Calculated properties

Calculations on ScZnInC2 in P-4m2, no. 115 with TPSS yield an average volume per atom of 15.5 Å³ per atom.

With GGA-PBEsol, we obtain for In3AlGa2P6 in P31m (-2% biaxial strain in the (0001) plane) (remark: doubtful) an average high-frequency dielectric constant of 10.15 and a directionally averaged long-wavelength refractive index of 3.186.

With rev-vdW-DF2, we obtain for germanium-IV an average volume per atom of 22.5 Å³ per atom. In experiments on Ge (Fd-3m), the volume is 22.64 Å³/atom (298 K, diffraction).

Calculations on Sr2FeCuO6 in Fm-3m, no. 225 (+2.4% [111] uniaxial strain) with GGA-PBE yield a DOS near E_F (about ±0.2 eV) of 0.445 states/eV per atom, a spin polarisation near the Fermi level of -37.77 % and a maximum atom-resolved spin moment of 2.380 Bohr magnetons.